DFT-PBEsol run on rutile HfO2 in P42/mnm, +0.8% biaxial strain in the (001) plane finished: computed band gap = 3.83 eV; vs expt.: unstrained HfO2 (phase not stated): band gap = 5.8 eV (approximate)
DFT-HSE06 run on ordered Sn0.5Si0.5O2 in I41/amd finished: computed band gap = 4.14 eV
PBE0 run on In2NAs in Pmn21, (001)-plane biaxial strain: +3.6%, cell clamped out of plane (remark: doubtful: the step to a band edge, which was taken from another method's bands, may not hold here) finished: computed band gap = 0.00 eV
HSE06@PBE run on GeSi5 in Pmma, -2.4% strain along [010], no Poisson relaxation (remark: doubtful: the k-points may have missed a band edge, or a crossing of bands) finished: computed band gap = 0.94 eV
PBE0@PBE run on W3MoO12 in P4, -3% biaxial strain in the (100) plane finished: computed band gap = 3.03 eV
rev-vdW-DF2 run on Sc4Co7Ge6 in Im-3m, +1.6% strain along [111], no Poisson relaxation finished: computed band gap = 0.00 eV
DFT-PBE run on Sr2PbNbO6 in P4/mmm finished: computed band gap = 0.00 eV
DFT-PBEsol run on Na6ZnCd2 in C2/m finished: computed band gap = 0.00 eV
HSE06@PBE run on Hf4Sn2SiGeO16 in P-4m2 finished: computed band gap = 5.00 eV
DFT-PBE run on Hf3Zr2N5 in R-3m, +1% biaxial strain in the (0001) plane finished: computed band gap = 0.00 eV
optB88-vdW run on NbSe2F in Amm2 finished: computed band gap = 0.00 eV
DFT-PBE run on AlIn2Ga3N6 in Cm, [100] axis strained uniaxially by +1% finished: computed band gap = 0.95 eV
PBE0@PBE run on Bi2Te2S, isolated sheet finished: computed band gap = 2.09 eV
DFT-PBE run on SrZn2As2 in P-3m1 finished: computed band gap = 0.35 eV
HSEsol run on LaAgO2 in R-3m finished: computed band gap = 4.16 eV
DFT-PBEsol run on YLuO3 in P3m1, ε_biax = +3% in the (0001) plane finished: computed band gap = 3.85 eV
DFT-r2SCAN run on perovskite RbMnF3 (remark: not the ground state) finished: computed band gap = 2.46 eV
HSE03 run on Cu4ClI3 in Cm finished: computed band gap = 2.10 eV
SCAN run on WMoO6 in P4mm, -1% biaxial strain in the (001) plane finished: computed band gap = 0.44 eV
HSE06@PBE run on GaSb4As5 in Cm finished: computed band gap = 1.14 eV
DFT (LDA) run on Y2In3BN6 in Cm finished: computed band gap = 0.36 eV
DFT-PBE run on Ta2NbPO10 in Pm finished: computed band gap = 1.83 eV
HSEsol run on In2Ga4ScAlS12 in P1 finished: computed band gap = 2.10 eV
r2SCAN0 run on HfSiO4 in Cmc21 finished: computed band gap = 7.40 eV; vs expt.: HfSiO4 (amorphous): band gap = 6.0 eV
HSE06@PBE run on MgSn4O5 in P63mc finished: computed band gap = 1.11 eV
PBEsol0 run on Li2TaNbO6 in R3 finished: computed band gap = 5.72 eV
HSE06@PBE run on CsKSn2I6 in P4/mmm finished: computed band gap = 0.60 eV
DFT (LDA) run on TiMoCo6 in P-6m2, ε_biax = +1.2% in the (0001) plane finished: computed band gap = 0.00 eV
rev-vdW-DF2 run on GeBi4Te7 in P-3m1, ε_biax = +3% in the (0001) plane finished: computed band gap = 0.24 eV; vs expt.: unstrained GeBi4Te7 (P-3m1): band gap = 0.22 eV (0 K, intrinsic conductivity against temperature)
LAK run on Ta3Ge4Si2 in C2, +2.25% shear strain between [010] and [001] finished: computed band gap = 0.00 eV
r2SCAN0 run on La2PbHfO6 in R-3 finished: computed band gap = 4.31 eV
B3LYP run on CdVO3 in Cmmm finished: computed band gap = 2.00 eV